First-principles data

S₈SnZr₃, ultrathin sheet by DFT-r2SCAN → ionization energy 6.92 eV
BiSn [Fm-3m, cubic] by DFT-r2SCAN → Poisson's ratio (Hill average) 0.286, longitudinal speed of sound in a polycrystal 3.147 km/s, transverse speed of sound in a polycrystal 1.723 km/s, elastic Debye temperature 181.2 K
Br₁₂PtRb₄Ti [P-3m1, trigonal] by DFT-PBEsol → calculated band gap 1.25 eV
beta-BiPd, ε_biax = +1% in the (001) plane by DFT-PBE → volume 22.2 Å³ per atom; vs observed: unstrained BiPd (Cmc21): volume 20.90 Å³/atom (diffraction)
delta-niobium(III) nitride by revPBE → density of states within about 0.2 eV of the Fermi level 0.464 states/eV per atom, mean Fermi velocity 8.366 10⁵ m/s
KMnP [P4/nmm, tetragonal], at 2 gigapascals by DFT-PBE (remark: not the ground state) → change in volume -9.903 %
YNdO3 [P3m1] by DFT-PBE → density 6.416 g/cm³, mean distance to the nearest neighbour 2.323 Å, lattice constant a 3.738 Å, lattice constant c 6.012 Å, mean distance from the Y site to its 7 nearest neighbours 2.410 Å
MgS (magnesium monosulfide) [Fm-3m, cubic], same cell size and shape as MgSe by DFT-HSE06 → calculated band gap 3.44 eV
ZrO₂ (zirconium(IV) oxide) [Ccce, orthorhombic], same cell size and shape as TiO₂ by PBE0 → calculated band gap 6.37 eV; vs observed: unstrained ZrO2 (phase not stated): band gap 5.6 eV (nominal reported gap)
Hf7CN6 [R-3m], -1% biaxial strain in the (0001) plane by DFT-PBEsol → density of states within about 0.4 eV of the Fermi level 0.274 states/eV per atom, energy relative to the unstrained cell 3.504 meV/atom, mean in-plane stress, positive in tension -5.018 GPa
Ge₂SiSn [P6₃mc, hexagonal], ε_biax = +1.6% in the (0001) plane by DFT (LDA) → density of states within about 0.2 eV of the Fermi level 0.046 states/eV per atom
As₆Ga₇Sb [I-4m2, tetragonal], ε_biax = -1.6% in the (001) plane by DFT-PBEsol (remark: doubtful: the gap is so narrow that the bands may be inverted) → electron effective mass 0.02 electron masses
In₄NPSb₂ [R3m, rhombohedral], at 1 gigapascals by DFT-PBEsol → volume 26.5 Å³ per atom
InGa2PAs2 [Imm2] by PET-OMat-S (machine-learned potential) → bulk modulus 60 GPa
Ba₂O₆TiZr [P4/mmm, tetragonal], ε_biax = -0.8% in the (100) plane by PET-OMat-S (machine-learned potential) → energy relative to the unstrained cell 1.810 meV/atom, mean in-plane stress, positive in tension -2.607 GPa
CrHfN₃Nb [P3m1, trigonal] by AM05 → density of states within about 0.2 eV of the Fermi level 0.366 states/eV per atom, spin polarisation near the Fermi level -7.29 %, largest spin moment on one atom 2.181 μB
In2GaAl3P6 [Cm], +1% uniaxial strain along [010] by GFN1-xTB (tight binding) → energy relative to the unstrained cell 0.622 meV/atom, uniaxial stress, positive in tension 0.848 GPa
Pt3AlPb2I2 [Imm2] by r2SCAN+rVV10 (remark: doubtful: it includes the strain energy of another functional's geometry) → formation energy -0.27 eV per atom
Co₂LiNaO₄ [C2/m, monoclinic] by DFT-PBEsol (remark: doubtful) → electron effective mass 1.30 electron masses
AlInSeTe [P3m1, trigonal], ε_biax = +1.6% in the (0001) plane, all other strains zero by HSE06@PBE → calculated smallest direct gap 0.903 eV
AuSbSn₈ [C222, orthorhombic], ε_biax = +0.75% in the (001) plane by DFT-PBE → density of states within about 0.2 eV of the Fermi level 0.494 states/eV per atom, energy relative to the unstrained cell 0.631 meV/atom, mean in-plane stress, positive in tension 0.458 GPa
HfTi3O8 [Cm], -0.5% biaxial strain in the (100) plane by PW91 → volume 12.8 Å³ per atom
SnVS4 [P-3m1] by optB86b-vdW (remark: doubtful: it includes the strain energy of another functional's geometry) → formation energy -0.56 eV per atom
LiGaSTe [P3m1] by DFT-r2SCAN → density of states within about 0.2 eV of the Fermi level 0.208 states/eV per atom, mean Fermi velocity 4.500 10⁵ m/s
Al₂O₆SrTi [R32, rhombohedral], at 7.5 gigapascals by DFT-r2SCAN → volume 9.7 Å³ per atom
YScSi2O7 [C2], +1% uniaxial strain along [100] by DFT-HSE06 → calculated band gap 6.73 eV
corundum divanadium trioxide [R-3c, rhombohedral], [0001] axis strained by +2.4%, remaining dimensions unchanged by DFT-PBEsol (remark: doubtful: the average over energy may be far from the value at the Fermi level itself, and can even change the other way) → density of states within about 0.2 eV of the Fermi level 0.301 states/eV per atom
BaCaO₆Zr₂ [Cmcm, orthorhombic] by MACE-MPA-0 (machine-learned potential) (remark: without LO-TO splitting) → highest zone-center phonon 734 cm⁻¹
YTaO₄ (yttrium orthotantalate) [P-4m2, tetragonal] by DFT-PBE → formation energy -3.06 eV per atom; vs observed: YTaO4 (M' monoclinic, P2/c): formation enthalpy -2067 kJ/mol (powder, 298 K, oxide melt solution calorimetry with literature oxide enthalpies)
CuLaOTe [P4/nmm] by DFT-PBE → calculated smallest direct gap 1.113 eV; vs observed: band gap 2.31 eV (298 K, bulk sample)
TaNbN2 [Pmm2], +3% biaxial strain in the (001) plane, other dimensions held by DFT-PBEsol → mean distance to the nearest neighbour 2.245 Å, shortest distance from Ta to its first shell of neighbours 2.228 Å, longest distance from Ta to its first shell of neighbours 2.268 Å
Nb2CrCo9 [P63mc] by DFT-PBE → volume 12.2 Å³ per atom